{"formula": "TaIr2Al", "sg": "P4/mmm, #123", "xc": "MACE-MPA-0 (machine-learned potential)", "bulk modulus K [GPa]": 272}
{"formula": "zinc-blende CdTe", "sg": "F-43m", "case": "-0.5% biaxial strain in the (001) plane", "xc": "DFT-PBEsol", "bulk modulus K [GPa]": 42, "experiment": "unstrained CdTe (cubic, F-43m): bulk modulus 42.4 GPa (298 K)"}
{"formula": "ordered W0.25Mo0.75N", "sg": "P-6m2, #187", "xc": "MACE-MPA-0 (machine-learned potential)", "bulk modulus K [GPa]": 429}
{"formula": "antifluorite lithia", "xc": "DFT (LDA)", "bulk modulus K [GPa]": 94, "experiment": "bulk modulus 90 GPa (anti-fluorite)"}
{"formula": "rock-salt TiC", "sg": "Fm-3m", "xc": "DFT-r2SCAN", "bulk modulus K [GPa]": 264, "experiment": "bulk modulus 242 GPa (NaCl structure, from elastic constants)"}
{"formula": "ZrPd2Si2", "sg": "I4/mmm, #139", "xc": "DFT-PBEsol", "bulk modulus K [GPa]": 177}
{"formula": "TiNbN", "sg": "P3m1", "xc": "PET-OMat-S (machine-learned potential)", "bulk modulus K [GPa]": 204}
{"formula": "CuRhAl2", "sg": "P4/mmm, #123", "xc": "DFT-PBEsol", "bulk modulus K [GPa]": 172}
{"formula": "ordered Mg0.75Cd0.25Te", "sg": "Cm, #8", "xc": "DFT-PBEsol", "bulk modulus K [GPa]": 38}
{"formula": "D022 vanadium trialuminide", "xc": "DFT-PBEsol", "bulk modulus K [GPa]": 128}
{"formula": "Cd3HgSe4", "sg": "P-43m", "xc": "DFT-PBEsol", "bulk modulus K [GPa]": 52}
{"formula": "ordered GeS0.5Te0.5", "sg": "R3m, #160", "xc": "rev-vdW-DF2", "bulk modulus K [GPa]": 40}
{"formula": "cubic zinc sulphide", "case": "under 2.5 GPa", "xc": "PET-OMAD-S (machine-learned potential)", "bulk modulus K [GPa]": 87, "experiment": "ZnS (zincblende, F-43m) at ambient pressure: bulk modulus 77.6 GPa"}
{"formula": "K4CdSb2", "sg": "R-3m, #166", "xc": "DFT (LDA)", "bulk modulus K [GPa]": 15}
{"formula": "antifluorite lithium selenide", "xc": "DFT-PBEsol", "bulk modulus K [GPa]": 35}
{"formula": "ZrMoN2", "sg": "P-6m2, #187", "xc": "MACE-MPA-0 (machine-learned potential)", "remark": "doubtful: it relaxed to a cell whose proportions differ from the given one's by over 8%", "bulk modulus K [GPa]": 222}
{"formula": "TaW2N3", "sg": "P-62m, #189", "xc": "DFT-r2SCAN", "bulk modulus K [GPa]": 386}
{"formula": "TiRhCuAl", "sg": "P4mm, #99", "xc": "DFT-PBEsol", "bulk modulus K [GPa]": 169}
{"formula": "AuAgZn2", "sg": "Fm-3m", "xc": "DFT-PBEsol", "bulk modulus K [GPa]": 130}
{"formula": "TiSiC2", "sg": "P-4m2, #115", "xc": "PET-OMAD-S (machine-learned potential)", "bulk modulus K [GPa]": 185}
{"formula": "α-cristobalite SiO2", "sg": "P41212", "xc": "DFT-PBEsol", "bulk modulus K [GPa]": 14, "experiment": "bulk modulus 16.4 GPa (Hill average of Brillouin-scattering elastic constants)"}
{"formula": "cubic Na3Sb", "sg": "Fm-3m", "xc": "DFT-PBEsol", "bulk modulus K [GPa]": 23}
{"formula": "vanadium", "sg": "Im-3m, #229", "xc": "DFT-PBEsol", "bulk modulus K [GPa]": 198, "experiment": "bulk modulus 162 GPa"}
{"formula": "NiCu2Al", "sg": "F-43m, #216", "xc": "EAM (force field)", "bulk modulus K [GPa]": 110}
{"formula": "TaRuRhAl", "sg": "P4mm, #99", "xc": "DFT-PBEsol", "bulk modulus K [GPa]": 236}
{"formula": "NaH", "sg": "Fm-3m", "case": "at 6 GPa", "xc": "DFT-PBE", "bulk modulus K [GPa]": 44, "experiment": "NaH (NaCl, Fm-3m) at ambient pressure: bulk modulus 19 GPa"}
{"formula": "L12 TaRh3", "sg": "Pm-3m, #221", "xc": "PET-OMAD-S (machine-learned potential)", "bulk modulus K [GPa]": 268}
{"formula": "chalcopyrite AIS", "xc": "DFT-PBEsol", "bulk modulus K [GPa]": 63, "experiment": "bulk modulus 54.1 GPa (chalcopyrite)"}
{"formula": "ScInN2", "sg": "P4/mmm", "xc": "PET-MAD-S 1.6 (machine-learned potential)", "bulk modulus K [GPa]": 195}
{"formula": "Mo2CGe", "sg": "P-6m2, #187", "xc": "DFT-r2SCAN", "bulk modulus K [GPa]": 257}
{"formula": "In2PAs", "sg": "R-3m", "xc": "DFT-PBEsol", "bulk modulus K [GPa]": 78}
{"formula": "TiW3Al2C2", "sg": "P3m1, #156", "xc": "DFT-r2SCAN", "bulk modulus K [GPa]": 205}